Computed values

FePd3 (space group I4/mmm) by SevenNet-l3i5 (machine-learned potential) → ΔE_f -0.06 eV per atom; vs measured: FePd3 (Pm-3m): formation enthalpy -63.99 kJ/mol (high-temperature direct synthesis calorimetry)
Zr3N2S (space group P6_3/mmc) by DFT-LDA (remark: doubtful: it includes the strain energy of another functional's geometry) → ΔE_f -2.05 eV per atom
ordered Cd0.8Mg0.2S0.8Se0.2 (space group R3m), under biaxial strain of +2.4% in the (11-20) plane, other dimensions fixed by r2SCAN meta-GGA (remark: without LO-TO splitting) → top zone-centre optical mode 345 1/cm
M'-lutetium tantalate (space group P2/c) by DFT (PBEsol) → lowest zone-center optical phonon frequency (negative if imaginary) 99.42 1/cm, relative permittivity ε_r (electronic contribution, averaged over directions) 4.807, orientationally averaged refractive index in the long-wavelength limit 2.192; vs measured: electronic permittivity 4.18 (M'-type fergusonite, P2/a, ceramic, 300 K, infrared reflectivity fit)
MgCdO2 (space group Pmmn) by RPA@r2SCAN → energy relative to the R-3m phase 7.81 meV per atom
PbHg2MgTe4 (space group I-4) by HSE06 hybrid DFT → theoretical band-gap energy 1.32 eV
Cr2FePd2 (space group Cmcm) by DFT (PBEsol) → magnetization M 0.65 Bohr magnetons per atom
KRhTe2 (space group P-3m1) by DFT (PBEsol) → stiffness matrix element C13 26.48 GPa, stiffness matrix element C33 60.01 GPa, stiffness matrix element C44 22.09 GPa, ν (Hill average) 0.267, longitudinal sound velocity v_l (polycrystalline) 3.652 km s⁻¹, transverse acoustic velocity v_T in polycrystalline form 2.059 km s⁻¹
D03 Cu3Al, (111) in-plane biaxial strain of +2% by PET-OMat-S (machine-learned potential) → strain energy per atom 8.977 meV per atom, average of the two in-plane principal stresses (tension taken as positive) 5.583 GPa
In2AlP2Sb (space group Cm), at the lattice parameters of In2AlP2As by optB86b-vdW → theoretical minimum direct band gap 0.620 eV
TaVMoRu (space group P4mm), (100) in-plane biaxial strain of +1.5% by DFT-LDA → N(E) within ~0.2 eV of E_F 0.509 states/eV per atom, mean Fermi velocity ⟨v_F⟩ 3.630 10⁵ m/s, strain energy per atom 10.26 meV per atom, average of the two in-plane principal stresses (tension taken as positive) 7.516 GPa
Cd4SSeTe2 (space group P-42m), +4.5% shear strain between [001] and [100] by r2SCAN meta-GGA → lowest zone-center optical phonon frequency (negative if imaginary) 39.40 1/cm
Y2RuNi (space group P4/mmm) by PBEsol+DMFT → max. long-lived d moment (PM state) 0.070 μB, maximum equal-time d-shell moment 1.445 μB, quasiparticle mass enhancement factor m*/m_b 1.217
TaNb3AsBi3 (space group Pmm2), +2.4% strain applied along the [010] axis by optPBE-vdW → cell volume per atom 22.3 Å3/atom
Mg2AgAl (space group P6_3/mmc) by r2SCAN+SOC (remark: doubtful: it includes the strain energy of another functional's geometry) → ΔE_f -0.08 eV per atom
Sr2CaPbS4 (space group P2/m) by DD-r2SCANH → theoretical minimum direct band gap 3.850 eV